Calculated properties

We ran PET-MAD-S 1.6 (machine-learned potential) on ZnBe$_2$S$_3$ [Cc] and found that its Voigt–Reuss–Hill shear modulus is 53.43 GPa, its VRH Young's modulus is 132.7 GPa, its Poisson's ratio from the Hill-averaged bulk and shear moduli is 0.242, its aggregate compressional wave velocity V$_P$ is 7.108 km/s, its polycrystalline transverse sound velocity is 4.149 km/s and its Debye temperature from elastic constants is 543.5 K.

When ordered Sr$_{0.5}$Ca$_{0.5}$Cu$_2$O$_2$ [I$\bar{4}$m2] (strained +2.25% in shear between [100] and [001]) is calculated with HSE06 hybrid DFT (remark: doubtful: the cells may differ in a second way, such as a distortion that only some of them made, so their differences needn't come from the stated change), the effective mass of electrons is 0.36 mₑ.

When KFeO$_3$ [Pm$\bar{3}$m] is calculated with PET-OMat-S (machine-learned potential), the lowest ω$_{opt}$(Γ) (< 0 if imaginary) is 202.0 cm⁻¹.

When LaCoAl6 [P4/mmm] is calculated with HSE03, the calculated band gap is 0.00 eV.

We ran r2SCAN meta-GGA on ZrTaCoSi$_2$ [I$\bar{4}$m2] and found that its density of electronic states g(E) within roughly 0.2 eV on either side of the Fermi level is 0.486 states/eV per atom, its spin polarisation near the Fermi level is 4.70 % and its largest local magnetic moment (spin contribution) is 1.502 μ_B.

When Zr$_2$Al$_3$Ni [R$\bar{3}$m] (lattice fixed to that of Zr$_2$Fe$_3$Ni) is calculated with HSE06 hybrid DFT, the density of electronic states g(E) within roughly 0.2 eV on either side of the Fermi level is 0.624 states/eV per atom.

We ran DFT (PBEsol) on Co$_5$AuAgIn$_5$ [Cm] and found that its crystal density is 9.403 g/cm³, its mean nearest-neighbour (NN) spacing is 2.561 Å, its unit-cell parameter a is 8.834 Å, its unit-cell edge length b is 5.350 Å, its unit cell dimension c is 8.770 Å and its lattice parameter β (conventional cell) is 90.20 degrees.

We ran r2SCAN+D3(BJ) on C$_{22}$H$_{18}$Cl$_2$N$_2$Pd [P$\bar{1}$] (at p = 4 GPa) and found that its unit-cell parameter a is 6.161 Å, its unit-cell edge length b is 6.440 Å, its unit cell dimension c is 10.18 Å, its crystal density is 2.117 g/cm³, its mean nearest-neighbour (NN) spacing is 1.193 Å and its minimum first-shell distance around Pd is 2.004 Å. Experimentally, C22H18Cl2N2Pd (P-1) has a = 6.586, b = 7.314, c = 10.724 Å (single crystal, 200 K, single-crystal X-ray diffraction, on the paper's own axes).